{"compound": "MgRu₂Zn", "space_group": "P4mm", "method": "DFT-r2SCAN", "per-atom electron population of the occupied Ru(4d) states": 7.5, "centroid of the occupied Ru 4d PDOS (EF = 0) [eV]": -3.15, "per-atom electron population of the occupied Zn(3d) states": 10, "centroid of the occupied Zn 3d PDOS (EF = 0) [eV]": -7.90}
{"compound": "Rh2PtSn2", "space_group": "Cmc21", "method": "DFT-r2SCAN", "shear elastic modulus [GPa]": 30.0, "Young's modulus E [GPa]": 84.8, "lateral contraction ratio ν": 0.41, "volumetric mass density [g/cc]": 12.4, "bulk modulus [GPa]": 156, "Ranganathan–Ostoja-Starzewski anisotropy index": 4.7}
{"compound": "Sc2CoSn2", "space_group": "Ibam", "method": "DFT-r2SCAN", "size of the spin moment per cobalt atom with spin-orbit interaction included [μ_B]": 1.16}
{"compound": "Ag₄Ga₂Mg₂Zn", "space_group": "C2/m", "method": "DFT-r2SCAN", "ρλ along the worst axis [×10⁻¹⁶ Ω m²]": 14.8}
{"compound": "monoclinic BO₃Y", "method": "DFT-r2SCAN", "volume [Å^3/atom]": 10.9, "lab value": "BO3Y (Cmcm): volume 10.89 Å³/atom (diffraction)"}
{"compound": "BaFe₄O₇Tm", "space_group": "P2₁", "method": "DFT-HSE06", "remark": "4f levels left out", "calculated Eg^dir [eV]": 2.33}
{"compound": "AlCd₂NaSe₄", "space_group": "I-42m", "method": "DFT-HSE06", "calculated E_gap [eV]": 2.36}
{"compound": "K₃O₈PaV₂", "space_group": "C2/m", "method": "DFT-r2SCAN", "formation energy [eV/atom]": -2.75}